WPI (P-6m2) | MACE-MPA-0 (machine-learned potential) (remark: doubtful: it includes the strain energy of another functional's geometry) | formation energy 0.29 eV per atom
β′-ZnAg | WC | density of states within about 0.2 eV of the Fermi level 0.243 states/eV per atom | mean Fermi velocity 14.65 10⁵ m/s
wurtzite MgSe (P63mc) | MACE-MPA-0 (machine-learned potential) | elastic constant C44 16.90 GPa | Poisson's ratio (Hill average) 0.335 | longitudinal speed of sound in a polycrystal 4.761 km/s | transverse speed of sound in a polycrystal 2.375 km/s | elastic Debye temperature 264.0 K
CdPbTe2 (R-3m) | revPBE | calculated band gap 0.00 eV
Sn3Ge3N8 (R3) | vdW-DF-C09 | mean electron effective mass 0.20 electron masses
Zr2FeKO6 (Amm2) | r²SCAN (remark: not the ground state) | largest spin moment on one atom 3.667 μB
monoclinic BaBiO3 (C2/m), +1% biaxial strain in the (100) plane | r²SCAN+D4 | volume 16.8 Å³ per atom [measured: unstrained BaBiO3 (C2/m): volume 16.42 Å³/atom (diffraction)]
SnGe (Fm-3m) | PW91 | density of states within about 0.2 eV of the Fermi level 0.557 states/eV per atom
Ni5PtFeMn (Pmm2), on the lattice of MnFeCoNi5 | GGA-PBE | net magnetic moment 1.16 μB per atom
NiCoZrSi2 (I-4m2) | SevenNet-0 (machine-learned potential) | formation energy -0.82 eV per atom
Ti2Cu2Rb2PN3 (Fmm2) | PW91 | calculated band gap 0.63 eV
Mo2Se3Te (P3m1), +0.75% biaxial strain in the (0001) plane | HSE06@PBE | calculated smallest direct gap 1.601 eV [measured: Mo2Se3Te (alloy, P63/mmc): optical gap 1.42 eV (1 layer, photoluminescence peak)]
γ-CuBr (F-43m) | GGA-PBEsol (remark: doubtful) | bulk modulus 55 GPa [measured: bulk modulus 38.7 GPa]
AlCs3F6 (Fm-3m) | SevenNet-0 (machine-learned potential) (remark: without LO-TO splitting) | highest zone-center phonon frequency 530 cm⁻¹
GaInY2O6 (P-6m2), -1% biaxial strain in the (0001) plane | GGA-PBEsol | strain normal to the (0001) plane 1.136 %
fcc Cd | GGA-PBEsol | density of states within about 0.2 eV of the Fermi level 0.382 states/eV per atom
Al2PAs (R3m) | MACE-MPA-0+D3(BJ) (machine-learned potential) | shear modulus (Hill average) 38.14 GPa | Young's modulus (Hill average) 101.1 GPa | energy relative to the P3m1 structure -0.91 meV/atom
MoW3Se6Te2, sheet, +2% uniaxial strain in its plane, at right angles to a shortest lattice vector, other dimensions held | GGA-PBEsol | mean distance to the nearest neighbour 2.553 Å | height between the outermost atoms 3.540 Å | shortest distance from W to its first shell of neighbours 2.520 Å | longest distance from W to its first shell of neighbours 2.724 Å
Be3GaPBi2 (P-6m2), on the lattice of Be3InPBi2 | GGA-PBEsol | density of states within about 0.2 eV of the Fermi level 0.375 states/eV per atom
TaN (P63mc) | GGA-PBE (remark: doubtful) | mean Fermi velocity 2.846 10⁵ m/s
PtGe3SeSTe2 (Pm) | GGA-PBE | density 6.980 g/cm³ | mean distance to the nearest neighbour 2.661 Å | lattice constant a 5.811 Å | lattice constant b 3.958 Å | lattice constant c 8.064 Å | β of the conventional cell 91.56 °
MgCaGe (F-43m) | vdW-DF-cx | bulk modulus 42 GPa
Sc2Ge2Te5 (P-3m1), +1% biaxial strain in the (0001) plane | rev-vdW-DF2 | hole mass (harmonic mean over directions) 0.745 m_e | energy relative to the unstrained cell 1.375 meV/atom | mean in-plane stress, positive in tension 0.799 GPa
ZnMg3O4 (Pm-3m) | GGA-PBE | lowest optical phonon at the zone centre (negative if imaginary) 178.7 cm⁻¹ | mean electronic relative permittivity 3.725 | long-wavelength refractive index (mean over directions) 1.930 | birefringence (extraordinary less ordinary index) 0.000
Cs2BrI (P4/mmm) | LDA (remark: doubtful) | hole mass (harmonic mean over directions) 1.260 m_e
WNbTa2C4 (P-6m2), -2% biaxial strain in the (0001) plane | MACE-MPA-0 (machine-learned potential) | volume 10.9 Å³ per atom
SnGeO4 (I-4m2), +2.4% uniaxial strain along [001] | r²SCAN | energy relative to the unstrained cell 3.211 meV/atom | uniaxial stress, positive in tension 3.736 GPa
ZrTi5CrN7 (I4mm), +1.2% shear strain between [001] and [100] | GGA-PBEsol | density of states within about 0.4 eV of the Fermi level 0.416 states/eV per atom | spin polarisation near the Fermi level 1.54 % | largest spin moment on one atom 1.886 μB | energy relative to the unstrained cell 0.613 meV/atom | shear stress 1.694 GPa
In2SeS (P-6m2) | PET-MAD-S 1.6+D3(BJ) (machine-learned potential) | formation energy -0.71 eV per atom
Zn3HgS4 (Pm), +2% biaxial strain in the (010) plane | r²SCAN | volume 21.5 Å³ per atom
HfLiGa (P-6m2) | PET-OMAD-S (machine-learned potential) | volume 16.4 Å³ per atom
KNaF2 (R-3m), +2.25% shear strain between [11-20] and [0001] | vdW-DF-cx | energy relative to the unstrained cell 0.661 meV/atom | shear stress 0.616 GPa